Simulation summary

TeCl4 (C2/c)
functional: PET-MAD (a learned potential that was trained on r²SCAN), at its own relaxed structure and not DFT's
ΔE$_{f}$: -0.73 eV/atom
experiment: formation enthalpy = -77.2 kcal/mol (298 K)

B20 FeGe (P213)
functional: r²SCANh
θ$_{Debye}$: 375 K
experiment: Debye temperature = 390 K (cubic B20, single crystal, calorimetric, low-temperature specific heat)

defect chalcopyrite In$_{2}$CdTe$_{4}$ (I$\bar{4}$, No. 82)
functional: rev-vdW-DF2
volume: 35.6 Å^3/atom
experiment: volume = 34.10 Å³/atom (diffraction)

åkermanite (MgCa$_{2}$Si$_{2}$O$_{7}$)
functional: r2SCAN
ΔE$_{f}$: -3.22 eV/atom
experiment: formation enthalpy = -902.3 kcal/mol (akermanite, single crystal, 298 K)

marcasite-type OsP$_{2}$ (Pnnm, No. 58)
functional: optB86b-vdW
a: 5.120 Å
b lattice parameter: 5.924 Å
lattice parameter c: 2.938 Å
experiment: a = 5.101, b = 5.902, c = 2.918 Å (on the paper's own axes)

ferroelectric NbLiO$_{3}$ (R3c, No. 161), structure from r2SCAN relaxation
functional: PBEsol
remark: on the structure from r²SCAN, of the electrons alone, at long wavelengths
refr. index: 2.32
refractive index anisotropy (Δn): 0.0558
experiment: refractive index = 2.31 (average), size of the birefringence = 0.086 (single crystal, at 633 nm)

EuPd2Si2 (I4/mmm)
functional: r²SCANh
remark: in its own antiferromagnetic order
net magnetization: 0.00 Bohr magnetons per atom

LuNaS$_{2}$ (R$\bar{3}$m, No. 166)
functional: PBEsol
a: 3.850 Å
lattice parameter c: 19.756 Å
experiment: a = 3.891, c = 19.85 Å (300 K, diffraction)

ZnY$_{2}$BaO$_{5}$ (Pnma, No. 62)
functional: PBE+D3
static k value: 21.2
experiment: static permittivity = 15.4 (ceramic, microwave frequency)

CdCl2-type NiI$_{2}$ (R$\bar{3}$m, No. 166)
functional: vdW-DF-cx
ΔE$_{f}$: -0.11 eV/atom
experiment: formation enthalpy = -96.4 kJ/mol, or -0.333 eV per atom (at 298 K, from a review of thermodynamic data)

SrTa2O6 (Pnma)
functional: r²SCAN0
a: 10.988 Å
b lattice parameter: 7.601 Å
lattice parameter c: 5.605 Å
experiment: a = 11.013, b = 7.632, c = 5.621 Å (diffraction, on the paper's own axes)

pyrite-type SiP$_{2}$ (Pa$\bar{3}$, No. 205)
functional: r2SCAN
theoretical VBM–CBM gap: 0.00 eV
experiment: SiP2 (phase not stated): band gap = 2.0 eV

ThO$_{2}$ (Fm$\bar{3}$m, No. 225)
functional: HSEsol
shear modulus of a randomly oriented polycrystal: 103 GPa
polycrystalline Young's modulus E: 267 GPa
Poisson coefficient ν in the isotropic approximation: 0.293
C$_{11}$: 397 GPa
C$_{12}$: 124 GPa
C$_{13}$: 124 GPa
experiment: shear modulus = 100.6 GPa (polycrystal, 298 K, resonance), Young's modulus = 240 GPa (typical, dense ceramic), Poisson's ratio = 0.29 (ceramic, 298 K, extrapolated to zero porosity), C11 = 367 GPa (fluorite, single crystal), C12 = 106 GPa (cubic, single crystal, 298 K)

rhombohedral AlLaO$_{3}$
functional: optB88-vdW
shear modulus of a randomly oriented polycrystal: 97.1 GPa
polycrystalline Young's modulus E: 249 GPa
Poisson coefficient ν in the isotropic approximation: 0.283
C$_{11}$: 330 GPa
C$_{12}$: 143 GPa
C$_{13}$: 99.9 GPa
experiment: C11 = 337 GPa (Brillouin scattering and ultrasound), C12 = 151 GPa (Brillouin scattering and ultrasound), C13 = 93 GPa (Brillouin scattering and ultrasound)

GaHfNi$_{2}$ (Fm$\bar{3}$m, No. 225)
functional: r²SCAN-L
a: 6.055 Å
experiment: a = 6.045 Å (diffraction)

delafossite CrPdO$_{2}$
functional: vdW-DF3-opt2, Reuss's bound, as under hydrostatic pressure
bulk modulus: 160 GPa